With PET-OMAD-S (machine-learned potential), we obtain for calcite-type CdCO3 (+1.5% biaxial strain in the (10-10) plane) an energy relative to the unstrained cell of 1.997 meV/atom and a mean in-plane stress, positive in tension of 1.866 GPa.
Calculations on Mg5In (space group P-62m, no. 189) with LDA (VWN) (remark: doubtful) yield a density of states within about 0.2 eV of the Fermi level of 0.442 states/eV per atom.
Calculations on L10 AuAg with GGA-PBE yield a density of 14.21 g/cm³ and a mean distance to the nearest neighbour of 2.909 Å.
With GGA-PBE, we obtain for CaFeOs2C4 (space group Cmcm, no. 63) a net magnetic moment of 0.00 μB per atom.
Calculations on Cd2ZnTe3 (space group Imm2, no. 44) (-3% biaxial strain in the (010) plane) with PW91 yield a mean electron effective mass of 0.07 electron masses.
Calculations on MoCr22C6 (space group Fm-3m, no. 225) with GGA-PBE yield a largest spin moment on one atom of 0.000 μB.
With GGA-PBEsol, we obtain for Pt5InPb (space group P4/mmm, no. 123) a density of states within about 0.2 eV of the Fermi level of 0.451 states/eV per atom.
Calculations on WTiO4 (space group P-421m) (+4.5% biaxial strain in the (001) plane) with MS2 yield a calculated band gap of 0.00 eV.
With GGA-PBEsol, we obtain for In2GaSbAs2 (space group Imm2, no. 44) a calculated band gap of 0.00 eV.
Calculations on Ca2CuO2Cl2 (space group I4/mmm, no. 139) (+2% biaxial strain in the (001) plane, other dimensions held) with LDA yield a mean distance to the nearest neighbour of 2.293 Å, a shortest distance from Cu to its first shell of neighbours of 1.929 Å and a longest distance from Cu to its first shell of neighbours of 1.929 Å.
With GGA-PBEsol, we obtain for chalcopyrite CuAlSe2 (space group I-42d, no. 122) (+3% biaxial strain in the (001) plane, other dimensions held) a lowest optical phonon at the zone centre (negative if imaginary) of 62.42 cm⁻¹.
Calculations on Ag3Cu3Sn2 (space group Amm2, no. 38) with GGA-PBE yield a formation energy of 0.04 eV per atom.
Calculations on Al2NP (space group P3m1, no. 156) with rev-vdW-DF2 yield a lowest optical phonon at the zone centre (negative if imaginary) of 147.0 cm⁻¹.
Calculations on rutile VO2 (space group P42/mnm) (-2% uniaxial strain along [001]) with PW91 yield a net magnetic moment of 0.32 μB per atom.
Calculations on Ga4PSb3 (space group Pmm2) with r²SCAN yield a density of 5.295 g/cm³, a mean distance to the nearest neighbour of 2.514 Å, a lattice constant a of 4.220 Å, a lattice constant b of 8.450 Å, a lattice constant c of 5.937 Å and a mean distance from the Ga site to its 4 nearest neighbours of 2.584 Å.
Calculations on Ni3Au3Sn2 (space group R-3m) (-0.75% biaxial strain in the (11-20) plane) with GGA-PBEsol yield a lattice constant c of 23.44 Å, a density of 13.22 g/cm³, a mean distance to the nearest neighbour of 2.576 Å, a shortest distance from Sn to its first shell of neighbours of 2.490 Å, a longest distance from Sn to its first shell of neighbours of 2.874 Å and a strain normal to the (11-20) plane of 1.073 %.
Calculations on LaAuAl3 (space group I4mm) with GGA-PBE (remark: without LO-TO splitting) yield a highest zone-center phonon frequency of 335 cm⁻¹.
With LDA, we obtain for TiPtS4 (space group P2/m, no. 10) (on the lattice of ZrPtS4) a calculated smallest direct gap of 0.407 eV.
Calculations on Au2CuSn (space group P-6m2) with rSCAN yield a calculated band gap of 0.00 eV.
With GGA-PBEsol, we obtain for S (space group Pm-3m) a volume of 16.4 Å³ per atom. As measured, S (Fddd) has a volume of 26.15 Å³/atom (293 K, diffraction).
With r2SCAN+rVV10, we obtain for InSnPBr (space group R3m, no. 160) (remark: doubtful: it includes the strain energy of another functional's geometry) a formation energy of -0.35 eV per atom.
Calculations on LaScO3 (space group C2/m) with MACE-MPA-0 (machine-learned potential) (remark: without LO-TO splitting) yield a highest zone-center phonon frequency of 559 cm⁻¹.
Calculations on BiSbSe2I2 (space group Pmn2_1, no. 31) with PBE+D3 (remark: doubtful: it includes the strain energy of another functional's geometry) yield a formation energy of -0.64 eV per atom.
Calculations on MnCoTe2 (space group Pmma) with AM05 (remark: doubtful: it includes the strain energy of another functional's geometry) yield a formation energy of 0.12 eV per atom.